DFT results

formula	space group	system	theory	remark	result	measured
monoclinic Pb$_{2}$SnTa$_{9}$	C2/m	-	HSE06	doubtful	energy relative to the composition-weighted average of Ta$_{3}$Sn and Ta$_{3}$Pb in their P4/mmm forms -3.266 meV/atom	-
monoclinic V$_{2}$Mg$_{2}$O$_{7}$	C2/m	-1% isotropic strain within the (100) plane	r²SCAN	-	volume per atom 11.9 Å3/atom	unstrained V2Mg2O7 (P-1): volume 12.13 Å³/atom (diffraction)
tetragonal AlPdYSi$_{2}$	I$\bar{4}$m2	-	GGA-PBEsol	-	volume per atom 16.7 Å3/atom	-
rhombohedral TiTe$_{2}$	R3m	-	rVV10	-	N(E) within ~0.2 eV of E$_{F}$ 0.741 states/eV per atom; average electron speed at the Fermi level 1.935 10⁵ m/s	-
orthorhombic SnGaYZn	Pmmm	-	GGA-PBEsol	-	softest optical mode frequency at q = 0 (negative if unstable) 80.21 cm⁻¹	-
TaIr	Cmmm	on the lattice of VIr	r²SCAN	without LO-TO splitting	highest optical phonon frequency at Γ 271 cm⁻¹	-
tetragonal VLiBeO$_{4}$	I$\bar{4}$	+1.5% isotropic strain within the (100) plane	r²SCAN	-	static k value 7.5	-
Si5C3	R3m	-2% uniaxial strain along [0001]	Tersoff (force field)	without LO-TO splitting	highest optical phonon frequency at Γ 1206 cm⁻¹	-
trigonal Ge$_{4}$PbC$_{3}$	P3m1	fixed Ge$_{4}$SnC$_{3}$ cell	OFR2	doubtful	N(E) within ~0.2 eV of E$_{F}$ 0.213 states/eV per atom	-
rhombohedral Sr$_{4}$La	R$\bar{3}$m	-	HSE06	-	K$_{0}$ 14 GPa	-
tetragonal Ge$_{4}$SSe$_{2}$Te	P4/mmm	-	GGA-PBEsol	-	K$_{0}$ 64 GPa	-
Ga4AlBN6	R3	+1% uniaxial strain along [0001]	GGA-PBEsol	-	softest optical mode frequency at q = 0 (negative if unstable) 159.3 cm⁻¹; relative permittivity ε$_{r}$ (electronic contribution, averaged over directions) 5.622; mean long-wavelength refractive index 2.371; n$_{e}$ − n$_{o}$ 0.081	-
orthorhombic AgFrS	Cmcm	-	r²SCAN	-	electron effective mass m* 0.58 m0	-
rhombohedral Hg$_{3}$BeS$_{2}$Te$_{2}$	R3m	-	r²SCAN	-	volume per atom 27.3 Å3/atom	-
Ru7Pd	Im-3m	-	PET-OMat-S (machine-learned potential)	without LO-TO splitting	highest optical phonon frequency at Γ 221 cm⁻¹	-
CuSiSO2	Pmc21	-	HSE06+D3(BJ)	doubtful: the cell and its end members may not have kept one structure	energy relative to the composition-weighted average of CuSiO$_{3}$ and CuSiS$_{3}$ in their Pmma forms 77.51 meV/atom	-